Calculated properties

At the LAK level, Pt1 Se4 V1 in P2/m, No. 10 shows a density of states within about 0.2 eV of the Fermi level of 0.457 states/eV per atom, a spin polarisation near the Fermi level of 48.83 % and a largest spin moment on one atom of 1.581 μB.
According to PET-MAD-S 1.6 (machine-learned potential), Ge9Si2C5 in Pm has a shear modulus (Hill average) of 31.63 GPa, a Young's modulus (Hill average) of 83.85 GPa, a Poisson's ratio (Hill average) of 0.325, a longitudinal speed of sound in a polycrystal of 5.014 km/s, a transverse speed of sound in a polycrystal of 2.551 km/s and an elastic Debye temperature of 334.8 K.
At the MACE-MPA-0 (machine-learned potential) level, Ag1 O2 Sc1 in P3m1, No. 156 (remark: doubtful: the cell is unstable against strain in DFT) shows an elastic constant C44 of 7.68 GPa.
At the DFT-PBE level, Fe1 Ni2 Pt3 in Pmmm, No. 47 shows a largest spin moment on one atom of 3.005 μB.
According to DFT (r2SCAN), ordered CoGe0.4Si0.6 in P4/mmm, No. 123 (at 8 GPa) has a calculated band gap of 0.00 eV.
Experiment gives HfNi2 (Fd-3m) a volume of 13.72 Å³/atom (diffraction). At the DFT (LDA) level, cubic Laves phase HfNi2 shows a volume of 12.8 Å³/atom.
According to LDA (VWN), NiO in Fm-3m (-1.5% biaxial strain in the (001) plane) (remark: not the ground state) has a magnetic moment of 0.00 μB/atom.
At the PBE+D3(BJ) level, Se (elemental selenium) in C2/m, No. 12 shows a mean Fermi velocity of 5.766 10⁵ m/s and an energy relative to the P3121 structure of 98.99 meV/atom.
In experiments on BaFeO3 (Pm-3m), a = 3.97 Å (cubic perovskite, powder). In experiments on BaFeO3 (perovskite type), the density is 6.303 g/cm³ (X-ray cell volume). At the DFT-PBEsol level, cubic BaFeO3 shows a density of 6.813 g/cm³, a mean distance to the nearest neighbour of 2.105 Å, a lattice constant a of 3.888 Å and a mean distance from the Ba site to its 12 nearest neighbours of 2.749 Å.
At the DFT-PBEsol level, Al6 As1 N5 in Cm, No. 8 shows a volume of 12.0 Å³/atom.
At the PW91 level, D022 niobium trialuminide shows a density of states within about 0.2 eV of the Fermi level of 0.131 states/eV per atom.
At the LDA (VWN) level, Ge2 La1 Pd2 in I4/mmm, No. 139 (on the lattice of LaNi2Ge2) shows a density of states within about 0.2 eV of the Fermi level of 0.545 states/eV per atom.
According to MACE-MPA-0 (machine-learned potential), Nb2AsP in Imm2 (+1% uniaxial strain along [100]) has a volume of 16.6 Å³/atom.
At the PET-OMat-S (machine-learned potential) level, ordered Sn0.1Si0.4Ge0.5 in R3m, No. 160 shows an elastic constant C44 of 38.78 GPa, a Poisson's ratio (Hill average) of 0.222, a Vickers hardness (empirical estimate) of 6.594 GPa, a longitudinal speed of sound in a polycrystal of 5.381 km/s, a transverse speed of sound in a polycrystal of 3.218 km/s and an elastic Debye temperature of 370.7 K.
Measurements on TiAl (P4/mmm) find a formation enthalpy of -72.7 kJ/mol. At the AM05 level, gamma-TiAl in P4/mmm shows a formation energy of -0.41 eV/atom.
According to SevenNet-l3i5 (machine-learned potential), Fe2 Mg1 Sc1 Y4 in R-3m, No. 166 (remark: without LO-TO splitting) has a highest zone-center phonon of 203 cm-1.
In the lab, ZrN (Fm-3m) shows a shear modulus of 159 GPa (NaCl type), a Young's modulus of 510 GPa (fcc), a C11 of 471 GPa (rock salt), a C12 of 88 GPa (rock salt), a C44 of 138 GPa (rock salt) and a Poisson's ratio of 0.25. At the PET-OMAD-S (machine-learned potential) level, rock-salt ZrN in Fm-3m shows a shear modulus (Hill average) of 134.1 GPa, a Young's modulus (Hill average) of 339.1 GPa, an elastic constant C11 of 530.4 GPa, an elastic constant C12 of 94.76 GPa, an elastic constant C44 of 95.86 GPa and a Poisson's ratio (Hill average) of 0.265.
According to EAM (force field), Ag13 Mg3 in P4mm, No. 99 has a shear modulus (Hill average) of 22.42 GPa, a Young's modulus (Hill average) of 62.02 GPa, an elastic constant C11 of 101.6 GPa, an elastic constant C12 of 82.53 GPa, an elastic constant C13 of 81.18 GPa and an elastic constant C33 of 103.0 GPa.
At the DFT-PBEsol level, Al10 Ni3 Pt1 Rh1 in Pm, No. 6 shows a density of 5.229 g/cm³, a mean distance to the nearest neighbour of 2.451 Å, a lattice constant a of 4.992 Å, a lattice constant b of 4.180 Å, a lattice constant c of 11.54 Å and a β of the conventional cell of 101.2 °.
At the PET-OMAD-S+D3(BJ) (machine-learned potential) level, SnZrS4 in P-3m1 (remark: without LO-TO splitting) shows a highest zone-center phonon of 357 cm-1.
At the PET-OMat-S (machine-learned potential) level, HfTiGe2Si2 in F222 (-3% uniaxial strain along [100], other dimensions held) shows an energy relative to the unstrained cell of 12.26 meV/atom and a uniaxial stress, positive in tension of -8.482 GPa.
At the PBE+D3(BJ) level, Re1 S4 Se4 V3 in P-6m2, No. 187 shows a calculated band gap of 0.00 eV.
According to DFT (r2SCAN), ordered NiGe0.5Si0.5 in P21, No. 4 (-0.5% biaxial strain in the (001) plane) has a volume of 11.9 Å³/atom.
At the PET-OMat-S (machine-learned potential) level, Si1 Sn1 Ta1 in P3212, No. 153 shows a shear modulus (Hill average) of 73.10 GPa, a Young's modulus (Hill average) of 186.6 GPa, an elastic constant C11 of 209.3 GPa, an elastic constant C12 of 78.12 GPa, an elastic constant C13 of 102.2 GPa and an elastic constant C33 of 289.5 GPa.